First-principles data

BaPt(10-10) in P6_3/mmc (sites: 1) was studied in RPA, on RPBE's structures, where its RPA adsorption energy of H equals -0.44 eV, its RPA adsorption energy of CO equals -1.52 eV and its atomic hydrogen adsorption energy minus CO adsorption energy within the random-phase approximation (RPA) equals 1.09 eV. Within HSE06 (on a learned potential's structures, which DFT didn't relax again where its forces were small, with any size correction from that potential's own relaxations, and in HSE06's lattice), Cu2CdSiS4 in Pmn2_1 (ion: Cu, by: vacancy, directions: 1) is found to have an activation energy for copper migration by the vacancy mechanism along the most favourable path, calculated with HSE06 of 0.74 eV. Mg3ZnSe4 in P-43m was studied in r²SCAN, where its optical dielectric constant calculated with r2SCAN equals 4.70. Within r2SCAN+rVV10, Sc3Sb2 in P4/nmm is found to have a density of 5.25 g/cm^3, an energy above the convex hull of competing phases of 21 meV per atom, an E_coh of 4.65 eV per atom and a density of states at the Fermi level of 0.41 per eV per atom. Within r2SCAN, against HSE06's band edges, a C(i) center in scandium(III) selenide in Fddd is found to have a donor level below the CBM of 1.01 eV and a trap depth of the deepest defect level, relative to the nearest band edge of 0.45 eV. Sc2Ti2O7 in Fd-3m was studied in r2SCAN+rVV10, without spin-orbit coupling, averaged at 300 K, over all directions, where its avg. m_h* equals 1.15 m0. LiMnVO4 in Cmcm was studied in r²SCAN, where its volume per atom equals 11 A^3/atom. When LiMnVO4 (Cmcm) is measured, the volume is 11.45 Å³/atom (297 K, diffraction). Within r²SCAN, Ca3Ni4Ge4(2 1 1) in I-43m (no spin) is found to have a surface energy per unit area of 1.2 J m-2. Er2CO in C2/c was studied in HSE (remark: 4f levels left out), where its calculated bandgap energy equals 0.1 eV. Within r²SCAN, Sc7Pt2S2(0 1 0) in Imm2 is found to have a work function Φ of 3.4 eV. Fe11Ti5O24(1 0 0) in P1 was studied in r²SCAN, where its surface energy per unit area equals 1.2 J m-2. Within r2SCAN+rVV10, HgInAlTe4 in I-4 is found to have a total magnetic moment per atom of 0.0 μB/atom. Within r2SCAN+U+rVV10, GaMoO4 in I4_1md is found to have a shear modulus of elasticity of 106 GPa and a modulus of elasticity of 275 GPa. Within r²SCAN, a neutral V(Ca) center in weberite-type calcium pyroantimonate (Ca-rich) is found to have an E_f of 10.4 eV. Within r²SCAN, Ti2Te in Pnma (remark: the magnetic order is undecided) is found to have a highest magnetic moment on any atom of 0.27 Bohr magnetons, a magnetization of 0.00 T, a spin polarization ratio at the Fermi energy (absolute value) of 0.00 % and an energy advantage of parallel spin alignment over the best alternative arrangement of -1 meV per magnetic atom. Nb6PtCu in Pm-3 was studied in r²SCAN, where its density equals 9.98 g/cm^3, its energy above the convex hull of competing phases equals 41 meV per atom, its E_coh equals 6.21 eV per atom and its density of states at the Fermi level equals 1.19 per eV per atom. Within r²SCAN, HfFe6Ga6 in Immm is found to have a total magnetic moment per atom of 1.1 μB/atom. Within r2SCANh, Mg15SnSe8S8 in Fmm2 is found to have a total magnetic moment per atom of 0.0 μB/atom. RbTlO in C2/m was studied in optB86b-vdW, where its calculated bandgap energy equals 1.3 eV. PdAu in Pmma (no spin) was studied in r²SCAN, where its density equals 15.52 g/cm^3, its E_coh equals 3.84 eV per atom and its density of states at the Fermi level equals 0.56 per eV per atom. Zr3NiO in Cmcm was studied in r2SCAN+rVV10, where its total magnetic moment per atom equals 0.0 μB/atom. Within r²SCAN, TaRe2B in Cmcm is found to have a shear modulus of elasticity of 191 GPa and a modulus of elasticity of 482 GPa. Cd2Si2AsP3 in C2 was studied in r2SCANh, where its ΔE_f equals -0.3 eV per atom. cadmium cyanamide(01-12) in R-3m was studied in r²SCAN, where its surface energy per unit area equals 0.4 J m-2.